compound & space group & system & method & remark & formation energy per atom [eV atom⁻¹] & experiment \\
\hline
SnGe3Se4 & Cmmm & - & GGA-PBE & - & -0.3 & - \\
PbSiN$_{2}$ & P3m1 & - & PBE+D3(BJ) & - & -0.2 & - \\
In$_{2}$GaAlS$_{6}$ & Cm & - & SevenNet-0 (machine-learned potential) & - & -0.7 & - \\
MgCdZn3S5 & R3m & - & PET-OMat-S (machine-learned potential) & - & -0.9 & - \\
wurtzite ZnS & P63mc & - & PBE+D3(BJ) & doubtful: it includes the strain energy of another functional's geometry & -0.9 & ZnS (F-43m): formation enthalpy -206 kJ/mol (298 K, thermochemical tables) \\
HfVGe$_{2}$ & R$\bar{3}$m & - & GGA-PBE & - & -0.2 & - \\
HgCrO3 & P4/mbm & - & PBE+U & - & -1.3 & - \\
InGa4Sb3As2 & R3m & - & DFT-LDA & - & -0.1 & - \\
ScNbMo2 & P2/m & - & PET-MAD-S 1.6 (machine-learned potential) & - & 0.1 & - \\
MoReSe$_{4}$ & P$\bar{6}$m2 & - & MACE-MPA-0 (machine-learned potential) & doubtful: it includes the strain energy of another functional's geometry & -0.4 & - \\
cubic perovskite BaTiO$_{3}$ & - & relaxed from Pmmm & GGA-PBEsol & - & -3.2 & BaTiO3 (P4mm): formation enthalpy -1647 kJ/mol (298 K) \\
LiFeSi$_{2}$ & Cmcm & - & GGA-PBEsol & doubtful: it includes the strain energy of another functional's geometry & -0.2 & - \\
K$_{4}$CuMnF$_{8}$ & P4/mmm & - & PBE+U & - & -2.8 & - \\
Nb$_{2}$CSi & R$\bar{3}$m & - & GGA-PBEsol & - & -0.5 & - \\
CsK$_{2}$CrO$_{3}$ & Cmcm & - & PBE+U & - & -1.7 & - \\
mercury platinum fluoride (HgPtF6) & R-3m, No. 166 & - & GGA-PBEsol & - & -1.3 & - \\
PtNi3GeSi3 & Pm & - & r2SCAN meta-GGA & doubtful: it includes the strain energy of another functional's geometry & -0.5 & - \\
Pd$_{3}$Fe & I4/mmm & - & MACE-MPA-0 (machine-learned potential) & - & -0.1 & Pd3Fe (Pm-3m): formation enthalpy -63.99 kJ/mol (high-temperature direct synthesis calorimetry) \\
Na$_{4}$PbO$_{3}$ & Cc & - & WC & doubtful: it includes the strain energy of another functional's geometry & -1.3 & - \\
MgGe$_{2}$TeO$_{6}$ & Fm$\bar{3}$m & - & GGA-PBEsol & - & -1.2 & - \\
W$_{4}$N$_{3}$ & I4/mmm & - & GGA-PBE & doubtful: it includes the strain energy of another functional's geometry & 0.1 & - \\
Mo3InS3 & P63/m & - & PET-OMAD-S (machine-learned potential) & - & -0.6 & - \\
Gd2Ru4In17 & I-42m & - & PBE+U & - & 0.0 & - \\
Nb$_{3}$MoS$_{8}$ & P$\bar{6}$m2 & - & vdW-DF-cx & - & -1.2 & - \\